DFT results

C10H8Br2Cl2N2Pd (P-1, triclinic) (at p = 2 GPa) was studied in r2SCAN+D3(BJ), where its a-axis length equals 4.723 Å, its unit-cell parameter b equals 7.269 Å, its lattice parameter c equals 8.963 Å, its theoretical density equals 2.751 g/cm3, its avg. NN distance rNN equals 1.324 Å and its minimum distance from H to its nearest neighbors equals 1.076 Å. Measurements on C10H8Br2Cl2N2Pd (P-1) find a = 5.465, b = 6.96, c = 9.592 Å (150 K, X-ray diffraction, on the paper's own axes).
PtNiTa (C2/m, monoclinic) (+3% biaxial strain parallel to (001)) was studied in r²SCAN, where its a-axis length equals 4.836 Å, its unit-cell parameter b equals 8.489 Å, its lattice parameter c equals 8.916 Å, its theoretical density equals 15.78 g/cm3, its avg. NN distance rNN equals 2.566 Å and its minimum distance from Ta to its nearest neighbors equals 2.490 Å.
Within r2SCAN+D3(BJ), C10H12O8 (P-1, triclinic) is found to have an a-axis length of 4.908 Å, a unit-cell parameter b of 7.201 Å, a lattice parameter c of 8.591 Å, a theoretical density of 1.530 g/cm3, an avg. NN distance rNN of 1.167 Å and a minimum distance from C to its nearest neighbors of 1.082 Å.
PdO2F5 (P1, triclinic) (+2.4% strain applied along the [001] axis) was studied in r2SCAN+D3(BJ), where its a-axis length equals 3.971 Å, its unit-cell parameter b equals 4.741 Å, its lattice parameter c equals 6.328 Å, its theoretical density equals 3.934 g/cm3, its avg. NN distance rNN equals 1.730 Å and its minimum distance from F to its nearest neighbors equals 1.900 Å.